compound & space group & system & functional & remark & result & observed \\
\hline
LaFCl₂ & R3m & ε_[11̄00] = +1.5%, uniaxial & LDA & doubtful: the result may owe much to the strain of another method's geometry & harmonic mean of the directional hole effective masses 1.258 m_0 & - \\
monoclinic Cu₂SiS₃ & - & P = 10 GPa & r2SCAN & - & harmonic mean of the directional hole effective masses 0.685 m_0 & - \\
ordered K₃Zn₀.₅Cd₀.₅H₅ & I4̄2m & -1% equibiaxial strain in (001) & PBEsol & - & harmonic mean of the directional hole effective masses 1.826 m_0; total energy per atom referenced to zero strain 0.431 meV atom⁻¹; average in-plane stress (σ_xx + σ_yy)/2 (tensile > 0) -0.302 GPa & - \\
AlCl3 & P21/c & at 8 GPa & GLLB-SC & - & harmonic mean of the directional hole effective masses 1.339 m_0 & - \\
KMg₄PAs₂ & P4/mmm & P = 1 GPa & r2SCAN & - & harmonic mean of the directional hole effective masses 0.625 m_0 & - \\
KBaP & F-43m & -2.4% biaxial strain in the (110) plane & PBEsol & doubtful & harmonic mean of the directional hole effective masses 1.206 m_0 & - \\
C8H18N4O6 & P21/c & at 1 GPa & rVV10 & doubtful & harmonic mean of the directional hole effective masses 6.894 m_0 & - \\
C₁₀H₄Br₄N₂ & Cc & P = 2 GPa & r²SCAN+D3(BJ)-ATM & doubtful & harmonic mean of the directional hole effective masses 9.091 m_0 & - \\
C₁₃H₁₀N₄O₅ & C2 & - & r²SCAN+D3(BJ) & doubtful & harmonic mean of the directional hole effective masses 3.643 m_0 & - \\
C₆H₇NS₃ & P2₁/m & - & HSE06+D3 & doubtful & harmonic mean of the directional hole effective masses 1.855 m_0 & - \\
LiSbS₂ & Pnma & P = 3 GPa & PBEsol & doubtful & harmonic mean of the directional hole effective masses 3.036 m_0 & - \\
C₂₆H₁₈N₄Ni & Cmc2₁ & - & r²SCAN+rVV10 & doubtful & harmonic mean of the directional hole effective masses 4.143 m_0 & - \\
SrSnP₂O₈ & C2/m & - & vdW-DF & doubtful & harmonic mean of the directional hole effective masses 2.140 m_0 & - \\
C₄H₅N₂O₃P & P2₁/c & P = 1 GPa & r2SCAN & doubtful & harmonic mean of the directional hole effective masses 2.153 m_0 & - \\
Sr₂NaO₂I & R3̄m & - & r2SCAN & - & harmonic mean of the directional hole effective masses 0.636 m_0 & - \\
InGa4P2As3 & Imm2 & -3% uniaxial strain along [010] & r2SCAN & - & harmonic mean of the directional hole effective masses 0.303 m_0 & - \\
In3VO4 & Imm2 & - & PBEsol & - & harmonic mean of the directional hole effective masses 0.373 m_0 & - \\
YAgS2 & C2/m & - & LAK & - & harmonic mean of the directional hole effective masses 0.475 m_0 & - \\
S & P3₂21 & P = 1.5 GPa & r²SCAN+D3(BJ) & - & harmonic mean of the directional hole effective masses 1.275 m_0 & - \\
WMo3S6Se2 & Imm2 & at 0.5 GPa & GFN1-xTB (tight binding) & doubtful: it relaxed to a cell whose proportions differ from the given one's by over 8% & harmonic mean of the directional hole effective masses 1.164 m_0 & - \\
NaCl-type CsF & - & - & PBEsol & - & harmonic mean of the directional hole effective masses 1.809 m_0 & - \\
In₂F₃ & C2/m & - & vdW-DF & doubtful & harmonic mean of the directional hole effective masses 0.919 m_0 & - \\
h-WO₃ & P6/mmm & +1% equibiaxial strain in (112̄0) & r2SCAN & doubtful & harmonic mean of the directional hole effective masses 1.851 m_0 & - \\
1T-PtS₂ & P3̄m1 & - & r2SCAN & - & harmonic mean of the directional hole effective masses 0.560 m_0 & - \\
Fr₂NiH₄ & I4/mmm & P = 3 GPa & PBEsol & doubtful & harmonic mean of the directional hole effective masses 5.283 m_0 & - \\
ordered Ga₀.₅Al₀.₅S & I4/mcm & - & r2SCAN & - & harmonic mean of the directional hole effective masses 0.460 m_0 & - \\
SrWO₄ & P2/c & uniaxially strained by +3% along [001], zero transverse strain & mBEEF & - & harmonic mean of the directional hole effective masses 2.124 m_0 & - \\
ZnS & P6₃mc & uniaxially strained by +2.25% along [11̄00], zero transverse strain & PBEsol & - & harmonic mean of the directional hole effective masses 0.515 m_0; total energy per atom referenced to zero strain 3.355 meV atom⁻¹; uniaxial tensile stress (negative in compression) 2.876 GPa & unstrained ZnS (phase not stated): hole mass = 0.59 m_e \\
antipolar orthorhombic ZrO₂ & - & +1.6% equibiaxial strain in (001) & PBEsol & - & harmonic mean of the directional hole effective masses 1.756 m_0; total energy per atom referenced to zero strain 6.419 meV atom⁻¹; average in-plane stress (σ_xx + σ_yy)/2 (tensile > 0) 6.065 GPa & - \\
SrZrN₂ & I4̄2d & P = 3 GPa & r²SCAN-L & - & harmonic mean of the directional hole effective masses 1.109 m_0 & - \\
δ-GaSe & P63mc & +1.5% shear strain between [1-100] and [11-20] & r²SCAN+D3(BJ) & - & harmonic mean of the directional hole effective masses 0.309 m_0; total energy per atom referenced to zero strain 0.688 meV atom⁻¹; shear stress component 0.588 GPa & GaSe (P63mc): hole mass = 1.17 m_e (film, 3 layers, in the basal plane, room-temperature ARPES) \\
ordered K₂Na₀.₅Li₀.₅BP₂ & Cm & - & r2SCAN & - & harmonic mean of the directional hole effective masses 1.167 m_0; median of the optical transition energies 4.583 eV & - \\